{"formula": "Al2GaN3", "sg": "P-3m1", "case": "(10-10) plane strained biaxially by +2.4%", "xc": "DFT-PBEsol", "softest optical mode frequency at q = 0 (negative if unstable) [cm⁻¹]": 129.7, "⟨ε∞⟩": 6.132, "static refractive index n(0) averaged over directions": 2.476, "measured": "Al2GaN3 (alloy, P63mc): refractive index 2.211 (film, along c, prism coupling at 632.8 nm)"}
{"formula": "NiAgRu6", "sg": "P-6m2", "xc": "revTPSS", "density of states within about 0.2 eV of the Fermi energy [states/eV per atom]": 1.506}
{"formula": "PbSi3C4", "sg": "Pmm2", "xc": "r²SCAN+D3(BJ)", "calculated direct band gap [eV]": 1.446}
{"formula": "TiN (titanium mononitride)", "case": "ε_[111] = +1.6%, uniaxial", "xc": "PET-OMAD-S (machine-learned potential)", "strain energy per atom [meV per atom]": 2.595, "σ_uniaxial (tensile > 0) [GPa]": 5.550}
{"formula": "SnGeO2", "case": "nanosheet, uniaxial Δa/a0 = +2.4%, with a the shortest lattice vector", "xc": "MACE-MPA-0 (machine-learned potential)", "strain energy per atom [meV per atom]": 1.306, "in-plane uniaxial stress (+ tensile, − compressive) [N/m]": 0.511}
{"formula": "FeGa3", "sg": "P42/mnm", "case": "-1.5% biaxial strain in the (001) plane", "xc": "DFT-PBE", "remark": "doubtful", "hole effective mass (harmonic mean over directions) [m_e]": 1.156}
{"formula": "PtCo2Mn", "sg": "Pmm2", "xc": "DFT-PBEsol", "remark": "doubtful: it includes the strain energy of another functional's geometry", "ΔEf [eV per atom]": 0.02}
{"formula": "W4S7Se", "sg": "P3m1", "case": "at 2 GPa", "xc": "DFT-PBE", "hole effective mass (harmonic mean over directions) [m_e]": 0.712}
{"formula": "Co2Ta", "sg": "Fd-3m", "case": "(111) plane strained biaxially by -0.5%", "xc": "DFT-r2SCAN", "total magnetic moment per atom [μ_B/atom]": 0.99}
{"formula": "Ge2Sc2Te5", "sg": "P-3m1", "case": "(0001) plane strained biaxially by +1.2%", "xc": "DFT (LDA)", "volume per atom [Å³/atom]": 27.5}
{"formula": "tellurium-I", "case": "ε_[1-100] = -4.5%, uniaxial", "xc": "DFT (LDA)", "calculated band gap Eg [eV]": 0.00, "measured": "unstrained Te (P3121): band gap 0.32 eV (298 K)"}
{"formula": "Au3As", "sg": "Pm-3m", "xc": "PBE+D3", "density of states within about 0.2 eV of the Fermi energy [states/eV per atom]": 0.347}
{"formula": "InP (indium(III) phosphide)", "case": "(001) biaxial strain, ε∥ = +1%, ε⊥ = 0", "xc": "DFT-HSE06", "calculated band gap Eg [eV]": 0.89, "measured": "unstrained InP (F-43m): band gap 1.35 eV (300 K)"}
{"formula": "GaLiC", "sg": "P63/mmc", "xc": "DFT-PBE", "volume per atom [Å³/atom]": 12.6}
{"formula": "GeSi9C2", "sg": "Cm", "case": "(010) biaxial strain, ε∥ = +3%, ε⊥ = 0", "xc": "DFT-r2SCAN", "density of states within about 0.4 eV of the Fermi energy [states/eV per atom]": 0.091, "strain energy per atom [meV per atom]": 25.73, "half-trace of the in-plane stress tensor (compression negative) [GPa]": 7.841}
{"formula": "PbNbS2", "sg": "P63/mmc", "xc": "DFT-r2SCAN", "density [g/cc]": 6.877, "mean nearest-neighbour (NN) spacing [Å]": 2.590, "cell length a [Å]": 3.379, "c lattice constant [Å]": 17.79, "Nb-site bond length averaged over the 6 nearest neighbours [Å]": 2.482}